Computed values

hexagonal InTe [P63/mmc, hexagonal], biaxially strained by -1.2% in the (0001) plane by PBE+D3(BJ) => E(ε) − E(0) 2.034 meV atom⁻¹, mean in-plane stress σ∥ (positive = tensile) -0.725 GPa
orthorhombic PdNiSi2 [Pmc21, orthorhombic], -1% strain applied along the [001] axis by DFT-PBEsol => cell volume per atom 13.1 Å³/atom
trigonal Sn2SiGe3 [P3m1, trigonal] by r2SCAN+rVV10 => formation energy 0.10 eV per atom
PdNi3Si8 [Cmmm] by DFT-PBEsol => mean density of states in a window of roughly ±0.4 eV centred on EF 0.298 states/eV per atom
hexagonal AlB7Sb8 [P-6m2, hexagonal] by PBE+D3(BJ) => formation energy 0.92 eV per atom
monoclinic SnGe3S2Se2 [Pm, monoclinic], -2.4% strain applied along the [010] axis by rev-vdW-DF2 => d_max from Ge to its first coordination shell 2.664 Å, average lateral strain 1.140 %
hexagonal GeTiO4 [P63, hexagonal] by DFT-PBEsol (remark: doubtful) => a-axis length 5.610 Å, ⟨dNN⟩ 1.751 Å
SiGe [Cm] by GFN1-xTB (tight binding) => VRH shear modulus G 39.14 GPa, polycrystalline Young's modulus (Hill) 100.5 GPa
orthorhombic NbW2MoS8 [Imm2, orthorhombic], -1.5% strain applied along the [001] axis by GFN1-xTB (tight binding) (remark: doubtful: the average over energy may be far from the value at the Fermi level itself, and can even change the other way) => mean density of states in a window of roughly ±0.4 eV centred on EF 0.363 states/eV per atom
Al4Sb3N [P-43m], on the lattice of Ga4Sb3N by DFT (r2SCAN) => mean density of states in a window of roughly ±0.2 eV centred on EF 0.282 states/eV per atom
rhombohedral ordered Ta0.5Nb0.5C [R-3m, rhombohedral], biaxially strained by +3.6% in the (0001) plane by MACE-MPA-0 (machine-learned potential) => cell volume per atom 11.8 Å³/atom
orthorhombic ZrMoSi2 [Pmmm, orthorhombic] by DFT-PBE => D_calc 6.255 g cm⁻³, ⟨dNN⟩ 2.654 Å, a-axis length 3.497 Å, length of lattice vector b 3.992 Å, cell length c 4.627 Å, mean distance d_avg of the 12 nearest atoms from the Mo site 2.870 Å
tetragonal ordered Ta0.5Nb0.5Ru3 [P4/mmm, tetragonal], -0.75% strain applied along the [100] axis by PET-OMat-S (machine-learned potential) => E(ε) − E(0) 0.533 meV atom⁻¹, uniaxial stress (+ tensile, − compressive) -1.514 GPa
trigonal Se [P3121, trigonal], biaxially strained by +2.4% in the (0001) plane by PBE+D3(BJ) => cell volume per atom 25.1 Å³/atom; vs lab value: unstrained Se (P3221): volume = 27.10 Å³/atom (diffraction)
ScInN2 [R-3m], +1% biaxial strain in the (0001) plane by DFT (r2SCAN) => cell volume per atom 12.2 Å³/atom
rhombohedral ZrRuN2 [R-3m, rhombohedral], applied [0001]–[1-100] shear of +3.6% by GW (G0W0@PBE) => computed minimum direct band gap 1.155 eV